compound	symmetry	system	theory	remark	result	measured
VSi3	Pm-3n	on the lattice of VGe3	PBE	-	DOS within ~0.2 eV of EF 0.563 states/eV per atom; spin polarization ratio near the Fermi energy -54.55 %; highest spin moment of any atom 1.286 μ_B	-
CaHg3	Pm-3m	-	PBEsol	-	DOS within ~0.2 eV of EF 0.470 states/eV per atom; mean carrier speed at the Fermi energy 8.492 10⁵ m/s	-
Sn2AsBr	Amm2	at 2 GPa	r2SCAN+rVV10	doubtful	DOS within ~0.2 eV of EF 0.126 states/eV per atom	-
Zr2CS MAX phase	-	-	LDA	-	DOS within ~0.2 eV of EF 0.218 states/eV per atom	-
Ta2TiN3	P-6m2	at 4 GPa	AM05	-	DOS within ~0.2 eV of EF 0.404 states/eV per atom	-
Sr2SbVO6	P4/mmm	-	PBEsol	-	DOS within ~0.2 eV of EF 0.242 states/eV per atom; spin polarization ratio near the Fermi energy 69.81 %; highest spin moment of any atom 1.398 μ_B	-
A15 Cr3Ge	-	+1% biaxial strain in the (001) plane	PBE	-	DOS within ~0.2 eV of EF 0.799 states/eV per atom; strain energy 3.068 meV/atom; avg. in-plane stress (+ = tension) 4.623 GPa	-
Co2Pt2GeSi3	Pm	-	PBEsol	-	DOS within ~0.2 eV of EF 0.234 states/eV per atom	-
MnCo3	C2/m	-	PBE	-	DOS within ~0.2 eV of EF 1.611 states/eV per atom; mean carrier speed at the Fermi energy 1.919 10⁵ m/s; spin polarization ratio near the Fermi energy 7.44 %; highest spin moment of any atom 1.859 μ_B	Co0.75Mn0.25 (alloy, Fm-3m): ordered moment 0.6 μB (for Co, average moment)
FeSe	-	nanosheet, +0.8% biaxial strain in its plane	PBE	doubtful	DOS within ~0.2 eV of EF 0.657 states/eV per atom; strain energy 0.861 meV/atom; average in-plane stress σ2D (+ tensile, − compressive) 0.624 N/m	-
PtSi	P2_13	-	PBE	-	DOS within ~0.2 eV of EF 0.239 states/eV per atom	-
ScHg3C	Pm-3m	-	PBEsol	-	DOS within ~0.2 eV of EF 0.514 states/eV per atom; arithmetic mean of the Voigt and Reuss shear moduli 18.05 GPa; VRH Young's modulus 50.58 GPa; C12 61.90 GPa; C44 11.10 GPa	-